silver aluminum sulfide (R3m, #160) by DFT-LDA => absorption edge at α = 10 μm⁻¹ 2.610 eV, reflectivity R(λ = 589 nm) 28.81 %, real refractive index (589 nm) 3.312, k (589 nm) 0.122, real refractive index (193 nm) 2.449, k (193 nm) 1.985; vs lab value: AgAlS2 (chalcopyrite, I-42d): refractive index 2.3
AsBa2Cu2F2Sb (P4mm, #99), under biaxial strain of +2.4% in the (001) plane by PET-MAD-S 1.6 (machine-learned potential) => total energy per atom referenced to zero strain 3.696 meV/atom, mean in-plane stress σ∥ (positive = tensile) 1.149 GPa
CoRh5 (P-3m1, #164), under biaxial strain of +0.5% in the (0001) plane by DFT (PBEsol) => strain component in the direction normal to (0001) -0.256 %
AlBa2Zn (Imm2, #44), under biaxial strain of -1.5% in the (100) plane by r2SCAN meta-GGA => mean in-plane stress σ∥ (positive = tensile) -0.997 GPa
Hf7O16Pb2 (R-3, #148), under +1.8% shear between [1-100] and [0001] by r2SCAN meta-GGA => total energy per atom referenced to zero strain 1.267 meV/atom, shear stress τ 1.784 GPa
ordered Rb0.5Cs2.5As (P3m1, #156) by BEEF-vdW => density of electronic states g(E) within roughly 0.2 eV on either side of the Fermi level 0.709 states/eV per atom
Ga5Al3AsSb7 (Pmm2) by r2SCAN meta-GGA => hole effective mass (harmonic mean over directions) 0.118 m_e
CdNa6S4 (P63mc, #186) by SOGGA => calculated Eg^dir 1.908 eV; vs lab value: band gap 2.92 eV (diffuse reflectance)
Lu2O5Se (Aem2, #39), in the unit cell of Bi2SeO5 by r2SCANh => calculated electronic band gap 5.28 eV
C24H20ClNO2Se2 (P-1, #2) by HSE06+D3(BJ) (remark: doubtful) => hole effective mass (harmonic mean over directions) 7.370 m_e
O4TiV (Pmn21, #31) by HSE06 hybrid DFT => largest atomic spin magnetic moment 0.841 Bohr magnetons
Zr3Nb3Ir2 (Pmm2) by AM05 => density of electronic states g(E) within roughly 0.2 eV on either side of the Fermi level 0.854 states/eV per atom
Ag2PbPd3 (Cmmm, #65) by revTPSS => density of electronic states g(E) within roughly 0.2 eV on either side of the Fermi level 0.280 states/eV per atom
Ag4Au5Pd (Cmmm, #65) by DFT (PBEsol) (remark: without LO-TO splitting) => highest optical phonon frequency at Γ 179 cm^-1
CuZr (Cm, #8), [001] axis strained uniaxially by -1.5% by MEAM (force field) => total energy per atom referenced to zero strain 1.856 meV/atom, uniaxial stress (+ tensile, − compressive) -2.298 GPa
AgLi5O4 (C2/m, #12) by TM => absorption edge at α = 10 μm⁻¹ 2.191 eV, reflectivity R(λ = 589 nm) 26.43 %, real refractive index (589 nm) 3.098, k (589 nm) 0.225, real refractive index (193 nm) 1.476, k (193 nm) 0.796
ordered Rb0.25K0.75I (Cmmm, #65), in the unit cell of RbTl3I4 by GW (G₀W₀@HSE06) => calculated electronic band gap 6.43 eV
AuCu3S2 (R32, #155), [0001] axis strained uniaxially by +3% by r2SCAN meta-GGA => calculated electronic band gap 1.32 eV
Y3Zn2Ga (P-3m1), +1.6% biaxial strain in the (0001) plane by AM05 => density of electronic states g(E) within roughly 0.2 eV on either side of the Fermi level 0.904 states/eV per atom
rock-salt SrO (Fm-3m) by sX-LDA => calculated electronic band gap 4.44 eV; vs lab value: band gap 6.0 eV (NaCl type, approximate)
CaInRu (Pnma, #62) by DFT (PBEsol) (remark: without LO-TO splitting) => highest optical phonon frequency at Γ 205 cm^-1
C7H3IN4 (P21, #4), P = 4.5 GPa by PET-OMAD-S+D3(BJ) (machine-learned potential) => wavenumber of the lowest-lying optical phonon at the Brillouin zone centre (negative if imaginary) -132.4 cm^-1
CN3Nb3Ti (P3m1, #156), under biaxial strain of -0.8% in the (0001) plane by DFT (PBEsol) => density of electronic states g(E) within roughly 0.2 eV on either side of the Fermi level 0.411 states/eV per atom, total energy per atom referenced to zero strain 1.494 meV/atom, mean in-plane stress σ∥ (positive = tensile) -2.853 GPa
DyOSn (P4/nmm, #129) by MACE-MPA-0 (machine-learned potential) (remark: not the ground state; without LO-TO splitting) => highest optical phonon frequency at Γ 457 cm^-1
Ni2Cu3 (Immm), +1% biaxial strain in the (100) plane by DFT (PBEsol) => average volume per atom 11.0 Å3/atom
Au2Se3Si (Cmc21, #36) by WC => calculated electronic band gap 1.48 eV
orthorhombic perovskite lanthanum chromite by r2SCAN meta-GGA (remark: not the ground state) => density 6.689 g/cm3, average nearest-neighbor distance 2.072 angstrom, lattice parameter a 5.514 angstrom, lattice parameter b 7.791 angstrom, cell length c 5.522 angstrom, mean Cr-site bond distance (CN = 6) 1.990 angstrom; vs lab value: density 6.74 g/cm³ (perovskite), a = 3.9 Å (perovskite, pseudocubic cell, on the paper's own axes)
Au2CoGaSc4 (R-3m, #166) by HSE06 hybrid DFT => density of electronic states g(E) within roughly 0.2 eV on either side of the Fermi level 0.499 states/eV per atom, modulus of rigidity (Hill average) 39.08 GPa, E_Hill 104.5 GPa, single-crystal elastic constant C11 169.8 GPa, single-crystal elastic constant C12 88.82 GPa, single-crystal elastic constant C13 64.94 GPa
CrGa2Pr2 (C2/m, #12) by DFT (PBE) => lattice parameter a 11.29 angstrom, lattice parameter b 4.478 angstrom, cell length c 10.96 angstrom, lattice parameter β (conventional cell) 119.2 degrees
Ga3N2Sb (R3, #146) by DFT (PBEsol) => average volume per atom 17.5 Å3/atom
AsGeSe (Pnna, #52), biaxially strained by +2.25% in the (001) plane, cell otherwise fixed by rev-vdW-DF2 => total energy per atom referenced to zero strain 6.927 meV/atom, mean in-plane stress σ∥ (positive = tensile) 1.939 GPa
B6VW4 (Cmmm, #65) by SOGGA11 => enthalpy of formation -0.38 eV atom⁻¹